Simulation summary

Q: What does BLYP give for TiTe3 (space group P4/mmm)?
A: The magnetization M is 0.47 μ_B/atom.

Q: What does r2SCAN give for double perovskite Ba2CdReO6?
A: The magnetization M is 0.10 μ_B/atom.
When Ba2CdReO6 (I4/m) is measured, the saturation moment per atom is 0.021 μB (polycrystal, 2 K, magnetometry at 7 T).

Q: What does r2SCAN give for MnPd4CuGa2 (space group P4/mmm, No. 123) (at p = 1.5 GPa)?
A: The magnetization M is 0.00 μ_B/atom.

Task: estimate the r2SCAN result for CaMnTeSO8 (space group P3m1, No. 156) (constrained to the CaMgTeSO8 lattice).
Answer: magnetization M 0.42 μ_B/atom

Q: What does HSE06 give for CoNi4Al5 (space group P3m1, No. 156) (at p = 2 GPa)?
A: The magnetization M is 0.26 μ_B/atom.

Task: estimate the OFR2 result for CoPd3 (space group R-3m, No. 166) (at p = 10 GPa).
Answer: magnetization M 0.72 μ_B/atom
Experimentally, CoPd3 (phase not stated) at ambient pressure has a saturation moment per atom of 0.85 μB (extrapolated to 0 K and infinite field, magnetic induction).

Task: estimate the LAK result for NbTaTi2O8 (space group C222, No. 21).
Answer: magnetization M 0.16 μ_B/atom

Q: What does PBEsol give for MnCo2Pt5Ni2 (space group P2/m, No. 10)?
A: The magnetization M is 1.04 μ_B/atom.